Calculations on a cubic AuGe2(3 1 1) slab (Fm-3m) (5.6-Å-thick slab) with LDA yield a D(E) averaged from about 0.2 eV below to about 0.2 eV above E_F of 0.413 states/eV per atom.
With HSE06+D3(BJ)-ATM, we obtain for trigonal Mg2Zn2S3Se (P3m1) a calculated max. energy gap near E_F of 3.018 eV and a calculated occupied-unoccupied gap of 3.018 eV.
Calculations on cubic Al3GaAs4 (Pm-3m) with PET-OMat-S (machine-learned potential) yield a bulk modulus K of 80 GPa.
With PBEsol, we obtain for a rhombohedral CoPd(10-10) slab (R-3m) (4.6-Å-thick slab) a D(E) averaged from about 0.2 eV below to about 0.2 eV above E_F of 1.277 states/eV per atom, a spin polarization P close to the Fermi level of -76.02 % and a maximum atom-resolved spin moment of 1.990 μ_B.
Calculations on tetragonal Fe3CoPtNi (P4mm) with PBEsol yield a D(E) averaged from about 0.4 eV below to about 0.4 eV above E_F of 0.964 states/eV per atom, a spin polarization P close to the Fermi level of -51.91 % and a maximum atom-resolved spin moment of 2.758 μ_B.
Calculations on a (001) film of TiC (approx. thickness 13 Å, Hf instead of the outermost Ti) with PBE yield a D(E) averaged from about 0.2 eV below to about 0.2 eV above E_F of 0.176 states/eV per atom.
Calculations on alpha-MoCl3 (C2/m) with HSE06@PBE yield a maximum atom-resolved spin moment of 0.779 μ_B.
With PBEsol, we obtain for cubic ZnCdIn4O8 (F-43m) a bulk modulus K of 144 GPa.
Calculations on a (110) film of Au5Ag (t_film ≈ 8 Å, surface ∥ parent {210}_cubic, outermost Au → Ni) with r²SCAN yield a maximum atom-resolved spin moment of 0.933 μ_B.
Calculations on Se replacing N (site 3 of 4) in monoclinic GeSi2N4 (P21/m) (site fraction 1/16) with PBEsol yield a substitution energy E_sub of 4.75 eV.
With HSE06@PBE, we obtain for a trigonal La2O2Se(11-20) slab (P-3m1) (4.0-Å-thick slab) an ionization energy of 5.08 eV.
Calculations on the neutral Si vacancy in tetragonal CaMnSi (P4/nmm) (24 atoms per supercell) with PBEsol yield a D(E) averaged from about 0.4 eV below to about 0.4 eV above E_F of 0.813 states/eV per atom, a spin polarization P close to the Fermi level of -17.94 %, a net spin magnetic moment per cell of 16.39 μ_B and a maximum atom-resolved spin moment of 2.526 μ_B.
Calculations on a rhombohedral Ga5As2Sb3(11-20) slab (R3m) (4.2-Å-thick slab) with PBEsol yield a surface energy per unit area of 0.47 J/m2.
Calculations on the (110) surface of Ta2O5 (Cmmm) (3.7 Å film) with PBE yield an electron affinity of 3.96 eV. In experiments on Ta2O5 (phase not stated), the electron affinity is 3.3 eV.
Calculations on a rutile HfO2(1 1 0) slab (3.5-Å-thick slab) with r²SCAN yield a calculated electronic band gap of 0.00 eV. As measured, bulk HfO2 (phase not stated) has a band gap of 5.8 eV (approximate).
Calculations on cubic NaTh3 (Pm-3m) with r²SCAN yield a D(E) averaged from about 0.2 eV below to about 0.2 eV above E_F of 1.423 states/eV per atom.
With PBE, we obtain for a WZ AlAs(10-10) slab (14.0-Å-thick slab) an ionization energy of 5.32 eV. In experiments on AlAs (F-43m), the ionisation energy is 6 eV.
Calculations on the neutral Si vacancy in tetragonal Si2GeSn (P-4m2) (biaxially strained by +2% in the (001) plane, supercell of 32 atoms, pure-element chemical potentials) with LDA (remark: doubtful: it includes the strain energy of another functional's geometry) yield a formation enthalpy of 2.39 eV.
Calculations on an orthorhombic GaAl2As3(0 1 0) slab (Imm2) (6.1-Å-thick slab) with HSE06@PBE yield a calculated electronic band gap of 0.98 eV.
Calculations on a sheet of orthorhombic AuAlSe2 (Pmn21) (4L) with PBE+D3(BJ) yield an electron affinity of 4.33 eV.
With PBE, we obtain for Cl replacing O (site 3 of 8) in monoclinic Hf2TiVO8 (Pm) (site fraction 1/16) a net spin magnetic moment per cell of 3 μ_B and a maximum atom-resolved spin moment of 1.605 μ_B.
Calculations on Ba replacing Sr in hexagonal SrBe3O4 (P-62c) (site fraction 1/6) with PBE yield an a of 4.637 Å, a unit-cell parameter c of 9.050 Å, an average distance from the impurity site to the 17 nearest atoms of 2.929 Å and a change in cell volume per atom of 1.049 %.
With rev-vdW-DF2, we obtain for MnP-type PtGe (Pnma) a calculated electronic band gap of 0.00 eV. As measured, it has a band gap of 0 eV (a metal, no gap).
With HSE06, we obtain for a neutral H interstitial in B1 BaTe (32 atoms per supercell) a calculated max. energy gap near E_F of 1.031 eV, a calculated occupied-unoccupied gap of 0.879 eV, a net spin magnetic moment per cell of 1 μ_B and a maximum atom-resolved spin moment of 0.186 μ_B.